DFT results

## SnPb [R-3m, #166], started as R3m
r2SCAN results
remark: doubtful
lattice parameter c: 11.61 Å

## Ta₂O₅ [Pmmn, #59], +1.2% biaxial strain in the (001) plane
PBEsol results
first-shell Ta bond distance (max.): 2.221 Å
out-of-plane strain normal to (001): -0.165 %

## half-Heusler FeTaSb, +1.5% uniaxial strain along [110]
PBE results
remark: doubtful
electron effective mass m*: 0.35 m_e

## ordered SnS₁.₂₅Se₀.₇₅, 2D sheet
HSE06@PBE results
calculated lowest direct bandgap: 1.787 eV

## CrMnP₂ [P-6m2, #187], at 3 GPa
PBEsol results
V/N: 11.7 Å3/atom

## HfZrO4 [P-4m2], -3% uniaxial strain along [001]
PW91 results
V/N: 11.1 Å3/atom

## In4P2AsSb [P-4m2]
r2SCAN results
crystallographic density Dx: 5.206 g/cm³
mean nearest-neighbour distance: 2.621 Å

## AlLaH₆ [R-3m, #166], +1% biaxial strain in the (0001) plane
PBE results
lowest Γ-point phonon frequency excluding acoustic modes (imaginary reported as negative): -39.62 cm-1

## GeBi₂SeTe₃ [Imm2, #44]
PET-OMat-S (machine-learned potential) results
lowest Γ-point phonon frequency excluding acoustic modes (imaginary reported as negative): -99.53 cm-1

## MgFeO2 [R-3m]
PBE results
density of states at the Fermi level: 0.452 states/eV per atom
mean Fermi speed: 2.429 10⁵ m/s
spin polarisation in the vicinity of the Fermi level: -100 %
largest single-site spin moment (m_max): 3.537 μB

## K6OBr4 [R-3c]
MACE-MPA-0+D3(BJ) (machine-learned potential) results
heat of formation: -1.80 eV per atom

## LiFeP2O7 [P21], spins ferromagnetic
PBE results
cell parameter a: 4.923 Å
lattice parameter b: 8.236 Å
lattice parameter c: 7.043 Å
crystallographic density Dx: 2.906 g/cm³
mean nearest-neighbour distance: 1.613 Å
lattice angle β of the conventional cell: 108.7 °
measured: LiFeP2O7 (P21): a = 4.809, b = 8.057, c = 6.928 Å (neutron powder diffraction, on the paper's own axes)

## B3 TiC
RPBE results
polycrystalline shear modulus in the Voigt-Reuss-Hill approximation: 40.88 GPa
Hill-averaged Young's modulus: 113.1 GPa
elastic stiffness constant C11: 191.0 GPa
elastic stiffness constant C12: 146.9 GPa
elastic stiffness constant C44: 61.77 GPa
measured: TiC (cubic, Fm-3m): shear modulus = 182 GPa (polycrystal, 293 K); TiC (phase not stated): Young's modulus = 450 GPa (fibre, tensile)

## Hf₂SrBaO₆ [P4/mmm, #123], on the lattice of BaSrTi2O6
HSE06 results
calculated band gap Eg: 5.41 eV

## HgCd₃SeSTe₂ [P3m1, #156]
PBEsol results
heat of formation: -0.38 eV per atom

## Zr₄Hf₃Si [Pmm2, #25]
r2SCAN+rVV10 results
remark: doubtful: it includes the strain energy of another functional's geometry
heat of formation: -0.09 eV per atom